Sr2NbN3 (C2/c), +2% biaxial strain in the (001) plane, other dimensions held / M08-HX / calculated smallest direct gap 5.739 eV
Ti₅Mo₄ (P3̄m1) / LDA+SOC / density of states within about 0.2 eV of the Fermi level 1.204 states/eV per atom
Cr₃FeS₄ (I4̄2m) / MACE-MPA-0 (machine-learned potential) / bulk modulus 54 GPa
In4Al2PAs5 (P3m1) / GAM / shear modulus (Hill average) 30.49 GPa / Young's modulus (Hill average) 75.60 GPa / elastic constant C11 92.68 GPa / elastic constant C12 30.99 GPa / elastic constant C13 19.96 GPa / elastic constant C33 108.5 GPa
β-molybdenum monoboride (Cmcm) / DFT (PBEsol) / volume 10.2 Å³ per atom [experiment: MoB (I41/amd): volume 10.23 Å³/atom (diffraction)]
cubic double perovskite strontium aluminum niobate, biaxially strained by -3% in the (001) plane / hybrid DFT (HSE06) (remark: doubtful) / hole mass (harmonic mean over directions) 1.116 m_e
Ba₂Pt₃CuSn₄ (P4̄m2), at p = 1 GPa / DFT (r2SCAN) / volume 23.8 Å³ per atom
BaGa₂Se₄ (Cccm), biaxially strained by +0.75% in the (010) plane / DFT (r2SCAN) / longest distance from Ba to its first shell of neighbours 3.411 Å / strain normal to the (010) plane -0.605 %
Ga₆AlN₂As₅ (Cm) / PET-OMat-S (machine-learned potential) / bulk modulus 75 GPa
Cd₅BeSe₄Te₂ (P3m1) / SOGGA / volume 28.0 Å³ per atom
LaScAl2O6 (P4/mmm), +2.25% shear strain between [100] and [001] / DFT (PBEsol) / hole mass (harmonic mean over directions) 0.769 m_e / energy relative to the unstrained cell 2.053 meV/atom / shear stress 2.888 GPa
γ-MoC (P-6m2) / HSE03 / density of states within about 0.2 eV of the Fermi level 0.168 states/eV per atom / mean Fermi velocity 6.224 10⁵ m/s
LuAlB₂O₆ (R3̄), biaxially strained by +1.6% in the (0001) plane / hybrid DFT (HSE06) / calculated band gap 7.63 eV
CdSnSSe (Pmm2), at p = 8 GPa / hybrid DFT (HSE06) / density of states within about 0.2 eV of the Fermi level 0.149 states/eV per atom
LaRuMnSi₂ (F222) / DFT (PBEsol) / formation energy -0.70 eV per atom
copper cadmium tin selenide (Pmm2) / WC / density of states within about 0.2 eV of the Fermi level 0.098 states/eV per atom